Calculations on ordered Zr0.5Ti0.5NiPd (Cmmm, No. 65) (m/n superlattice, m = 1, n = 1) with DFT (PBEsol) yield an average volume per atom of 14.6 Å³ per atom.
Calculations on chalcopyrite MgP2Si with PET-MAD-S 1.6 (machine-learned potential) yield a formation energy per atom of -0.53 eV/atom.
With BEEF-vdW, we obtain for CoFe4Ir7 (Cmmm, No. 65) (remark: not the ground state) a magnetic moment per atom of 0.76 μB/atom.
Calculations on Al3Si3Ta4 (P2/m, No. 10) (m/n superlattice, m = 1, n = 1) with DFT (PBEsol) yield a formation energy per atom of -0.30 eV/atom.
In the lab, SZn (P63mc) shows a hole mass of 1.4 m_e (along c, top). Calculations on wurtzite SZn (P6_3mc, No. 186) with r2SCAN+rVV10 yield a directionally averaged hole effective mass (harmonic mean) of 0.491 m₀.
Calculations on Ba2TaNbO6 (Pmma) (2 + 2 superlattice) with DFT (PBEsol) yield a density of electronic states g(E) within roughly 0.4 eV on either side of the Fermi level of 0.239 states/eV per atom.
Measurements on HgSe (F-43m) find a volume of 28.15 Å³/atom (diffraction). With SG4, we obtain for tiemannite (HgSe) an average volume per atom of 29.0 Å³ per atom.
With HSE06 hybrid DFT, we obtain for SSeSn (I2_12_12_1, No. 24) (m/n superlattice, m = 1, n = 1) (remark: doubtful: two programs disagree under PBEsol) an average volume per atom of 31.7 Å³ per atom.